Crystal  Symmetry  Case  Method  Remark  Result  expt.
GdZn  Pm-3m, No. 221  -  r2SCAN  -  volume 23 Å³/atom  volume 23.68 Å³/atom (diffraction)
SrAs2O6  P-31m, No. 162  -  derived from HSE06, and from the study of self-trapping (r²SCAN, with the carrier's self-interaction removed), with any spin-orbit correction  -  calculated band gap, with any spin-orbit shift, less the depth of the self-trapped electron's level 3.52 eV  -
W3Mn3C  Fd-3m, No. 227  -  r2SCAN  -  density 13.54 g/cm³; energy above competing phases 68 meV/atom; cohesive energy 5.87 eV/atom; states at Fermi level 0.41 per eV per atom  -
Sr3LaCo2O8  Amm2, No. 38  element: Co  PBEsol+U+V (U and V by linear response)  -  largest moment of an atom by PBEsol+U+V 2.82 μB  -
VSCl  Pmmn, No. 59  (001)-oriented surface  r²SCAN+rVV10  -  ionization energy 6.2 eV  -
Nb2Ir2GeSi  P21/c, No. 14  -  r2SCAN  -  calculated band gap 0.0 eV  -
PrTa3O9  P21/m, No. 11  -  r2SCAN  4f levels left out  calculated band gap 3.7 eV  -
face-centered cubic palladium  -  (111)-oriented surface  BEEF-vdW, on RPBE's structures  -  adsorption energy of H by BEEF-vdW -0.50 eV; adsorption energy of S by BEEF-vdW -1.68 eV; adsorption energy of H less that of S by BEEF-vdW 1.18 eV  -
Sr7Nb6O21  R-3, No. 148  -  r2SCAN  -  volume 13 Å³/atom  volume 13.20 Å³/atom (diffraction)
Co3Sn2Si  P1, No. 1  (001)-oriented surface  RPBE  -  adsorption energy of H by RPBE -0.23 eV; adsorption energy of O by RPBE -0.08 eV; adsorption energy of H less that of O by RPBE -0.15 eV  -
Bi2TeS5  P21/m, No. 11  -  r²SCAN+rVV10  -  bulk modulus 19 GPa  -
TbNi4B  P6/mmm  -  r2SCAN  -  density 9.22 g/cm³; energy above competing phases -23 meV/atom; states at Fermi level 0.37 per eV per atom  -
tantalum monoboride  I41/amd, No. 141  -  r2SCAN  -  net moment 0.0 μB/atom  -
Cu4InP10  R3m, No. 160  -  r2SCAN  -  volume 18 Å³/atom  -
Cu4Zn5  P4/mmm, No. 123  -  r²SCAN+rVV10  -  density 8.35 g/cm³; cohesive energy 2.82 eV/atom; states at Fermi level 0.276 per eV per atom  -
Ba2TaO5  Pnma, No. 62  (001)-oriented surface  r2SCAN  -  adsorption energy of H2O on a metal or metalloid ion -0.87 eV; adsorption energy of CO on a metal or metalloid ion -0.26 eV; adsorption energy of CO on a metal or metalloid ion less that of H2O 0.61 eV  -
AgMg2InTe4  I-42m, No. 121  -  mBJ  -  calculated excess of the least direct gap over the band gap in mBJ 0.00 eV  -
Al2SiTe  I-42d, No. 122  neutral Te vacancy (V_Te), Te-rich  r2SCAN  -  defect formation energy 4.0 eV  -
La2NiOsO6  R-3, No. 148  -  r2SCAN  -  largest atomic moment 1.59 μB; magnetisation 0.00 T; lead of parallel spins over the best other order -41 meV per magnetic atom  -
SrTe2  I4/mcm, No. 140  -  r²SCANh  -  calculated least direct gap 2.18 eV; calculated band gap with spin-orbit coupling 1.00 eV; density 5.40 g/cm³; energy above competing phases 15 meV/atom  -
V4GaC2  P63/mmc, No. 194  -  r2SCAN  -  lowest optical vibration at Γ 54 cm⁻¹; highest vibration at Γ, without the longitudinal shift 692 cm⁻¹  -
WRu3  P63/mmc  dilute Cr solute  r2SCAN  -  heat of solution of Cr on W's site 0.59 eV; heat of solution of Cr on W's site at saturation 0.59 eV; change of volume by one atom of Cr on W's site -2.5 Å³; binding energy of Cr on W's site with a vacancy 0.07 eV  -
Zn3In2F8  R-3m  -  r2SCAN  -  shear modulus 8 GPa; Young's modulus 21 GPa  -
LiHf2Re  Fm-3m, No. 225  -  r2SCAN  -  density 13.04 g/cm³; energy above competing phases 8 meV/atom; cohesive energy 5.65 eV/atom; states at Fermi level 0.71 per eV per atom  -